Computed values

Formula & Symmetry & Method & Remark & Result & experiment \\
\hline
AlSbO$_{4}$ & Cmmm & DFT-HSE06 & - & theoretical E$_{g}$ (direct) 3.82 eV & - \\
Li$_{2}$NiP$_{2}$ & Cmcm & DFT-HSE06 & - & theoretical E$_{g}$ (direct) 1.87 eV & - \\
IrSbS & Pmn2$_{1}$ & DFT-HSE06 & - & theoretical E$_{g}$ (direct) 1.77 eV & - \\
CaH2 & P4/nmm & DFT-r2SCAN & - & theoretical E$_{g}$ (direct) 4.04 eV & - \\
PtS2 & P63mc & DFT-HSE06 & - & theoretical E$_{g}$ (direct) 1.90 eV & - \\
TlDyP$_{2}$Se$_{6}$ & P2$_{1}$ & DFT-HSE06 & 4f levels left out & theoretical E$_{g}$ (direct) 2.33 eV & - \\
HfNF & P4/nmm & DFT-HSE06 & - & theoretical E$_{g}$ (direct) 4.33 eV; calculated density 9.71 g/cm^3 & - \\
MoP$_{2}$Se$_{2}$ & P6$_{3}$/mmc & DFT-HSE06 & - & theoretical E$_{g}$ (direct) 1.75 eV & - \\
tetragonal Na3PS4 & P-421c & DFT-r2SCAN & - & theoretical E$_{g}$ (direct) 2.68 eV & band gap = 4.05 eV (powder, UV-vis diffuse reflectance) \\
LaScH$_{6}$ & R$\bar{3}$ & r2SCANh & - & theoretical E$_{g}$ (direct) 1.78 eV; calculated density 4.01 g/cm^3 & - \\
CdI2-type GeI2 & P-3m1 & DFT-HSE06 & - & theoretical E$_{g}$ (direct) 2.67 eV & band gap = 2.59 eV (optical measurement) \\
LiBaCoH$_{6}$ & R3m & DFT-HSE06 & - & theoretical E$_{g}$ (direct) 4.36 eV & - \\